Simulation summary

We ran DFT (PBEsol) on MnSn4TeSe4 in I4/m and found that its volume per atom is 26 A^3/atom.
We ran r2SCAN meta-GGA on Sr2ZnPAs in P2_1/m and found that its volume per atom is 28 A^3/atom.
We ran EAM (force field) on Pt3Pd7 in C2/m and found that its volume per atom is 15 A^3/atom.
We ran PET-OMat-S (machine-learned potential) on Hf2IrGa3 in R-3m and found that its volume per atom is 17 A^3/atom.
When Y2IrIn in P4/mmm is calculated with SevenNet-0 (machine-learned potential) (remark: doubtful: it relaxed to a cell whose proportions differ from the given one's by over 8%), the volume per atom is 24 A^3/atom.
We ran r2SCAN meta-GGA on Sc4As2PS in Imma and found that its volume per atom is 19 A^3/atom.
We ran PET-OMat-S (machine-learned potential) on In3Ga3P2As4 in Pm and found that its volume per atom is 26 A^3/atom.
Measurements on Sc2Te3 (Fddd) find a volume of 29.41 Å³/atom (298 K, diffraction). When Sc2Te3 in R-3c is calculated with DFT (PBEsol), the volume per atom is 29 A^3/atom.
We ran DFT (PBEsol) on SrPdIn2Ga2 in Cmc21 and found that its volume per atom is 22 A^3/atom.
When TaPt2Al5 in Fmmm is calculated with r2SCAN+rVV10+SOC, the volume per atom is 15 A^3/atom.
When Ba2In in Pnma is calculated with r2SCAN meta-GGA, the volume per atom is 44 A^3/atom.
When Ti3CuGa3 in C2/m is calculated with PET-OMat-S (machine-learned potential), the volume per atom is 16 A^3/atom.